DFT results

## GaAl₅P₆ [P31m], uniaxially strained by -0.5% along [112̄0]
SevenNet-l3i5 (machine-learned potential) results
ΔE vs. the undeformed cell: 0.187 meV per atom
applied uniaxial stress (σ > 0 for tension): -0.572 GPa

## Fe5Sn [P4/mmm]
PET-OMat-S (machine-learned potential) results
Voigt–Reuss–Hill shear modulus: 56.13 GPa
Hill-averaged Young's modulus: 137.5 GPa
elastic constant C11: 118.9 GPa
elastic constant C12: 48.55 GPa
elastic constant C13: 68.94 GPa
elastic constant C33: 156.0 GPa

## Co₅Pt₆ [Immm]
DFT-PBEsol results
incompressibility: 217 GPa

## PdCo2Si4 [R-3m]
GFN1-xTB (tight binding) results
mean atomic volume: 14.3 Å³ per atom

## Tl2RuCl2Br4 [C2/m], -0.75% biaxial strain in the (010) plane
DFT-PBEsol results
magnetic moment per atom: 0.22 μB/atom

## Bi₂TeI [R3̄m], -2.4% biaxial strain parallel to (0001)
r2SCAN+D3(BJ) results
calculated Eg: 0.19 eV

## Sr₄Bi₂Se [I4/mmm]
TM results
calculated minimum vertical band gap: 0.286 eV

## VRuNiSi₃ [R3m]
DFT (LDA) results
D(E) averaged from about 0.2 eV below to about 0.2 eV above EF: 0.550 states/eV per atom

## LuCoGaO4 [Cm], at 3 GPa
DFT-HSE06 results
mean atomic volume: 11.8 Å³ per atom

## ZrIr₂Au [P4/mmm]
vdW-DF-cx results
Debye temperature from elastic wave velocities: 349.0 K

## MgHg₅Se₆ [R32]
MGGAC results
hole effective mass mh* harmonically averaged over directions: 0.707 m0
median optical transition energy: 4.222 eV

## SnAu [R3̄m]
DFT-HSE06 results
remark: doubtful: it relaxed to a cell whose proportions differ from the given one's by over 8%
calculated Eg: 0.00 eV
experimental value: SnAu (B8_1, P63/mmc): band gap 0 eV (a metal, no gap)

## K₂InBiBr₆ [R3]
DFT-r2SCAN results
calculated minimum vertical band gap: 1.980 eV

## BaRuPtO₆ [P3̄1c]
DFT-r2SCAN results
magnetic moment per atom: 0.22 μB/atom

## Ba₂AuAg₃Ge₄ [P4̄m2]
DFT-r2SCAN results
formation energy from the elements: -0.34 eV per atom

## Ti₂CuAl₃ [P6₃/mmc], [112̄0], [0001] shear strain component = +1.2%
DFT-r2SCAN results
D(E) averaged from about 0.4 eV below to about 0.4 eV above EF: 0.533 states/eV per atom
spin polarization P close to the Fermi level: -32.06 %
maximum local spin moment: 0.728 μ_B

## RbSbV₂O₆ [I4̄2m], at p = 9 GPa
WC results
D(E) averaged from about 0.2 eV below to about 0.2 eV above EF: 0.413 states/eV per atom
maximum local spin moment: 0.007 μ_B
spin polarization P close to the Fermi level: 55.14 %

## Zr3NbTi2Ge4 [Amm2], -0.8% biaxial strain in the (100) plane
DFT-r2SCAN results
distance from Nb to its farthest first-shell neighbor: 2.786 angstrom
out-of-plane strain ε⊥ for the (100) orientation: 0.735 %

## MoSe₂ [R3̄m]
rev-vdW-DF2 results
mean atomic volume: 20.0 Å³ per atom

## Sr₂LaMn₂O₇ [I4mm], antiferromagnetic order between adjacent (100) planes
SOGGA11 results
D(E) averaged from about 0.4 eV below to about 0.4 eV above EF: 0.168 states/eV per atom
maximum local spin moment: 3.100 μ_B
experimental value: Sr2LaMn2O7 (bilayer Ruddlesden-Popper, tetragonal, type-A AFM, I4/mmm): ordered moment 2.63 μB (for Mn, 20 K, single crystal neutron diffraction)

## Nb₂Mo₅W₅ [P2/c], +1% (001) biaxial strain, out-of-plane dimension fixed
DFT-PBEsol results
D(E) averaged from about 0.4 eV below to about 0.4 eV above EF: 0.503 states/eV per atom
ΔE vs. the undeformed cell: 6.371 meV per atom
mean biaxial stress (tension positive): 6.320 GPa

## Ba₂Sr₄TiO₈ [I4/mmm]
LAK results
median optical transition energy: 8.506 eV

## Fe₄Pt₃Mn [Pmmm]
MACE-MPA-0 (machine-learned potential) results
Voigt–Reuss–Hill shear modulus: 77.99 GPa
Hill-averaged Young's modulus: 203.1 GPa
isotropic Poisson ratio (VRH): 0.302
vL (polycrystal): 4.584 km s⁻¹
vt (polycrystal): 2.441 km s⁻¹
Debye temperature from elastic wave velocities: 339.4 K

## Cs₃Tl₂GaO₆ [C2/m], +1.5% biaxial strain parallel to (010)
DFT-PBEsol results
calculated minimum vertical band gap: 1.282 eV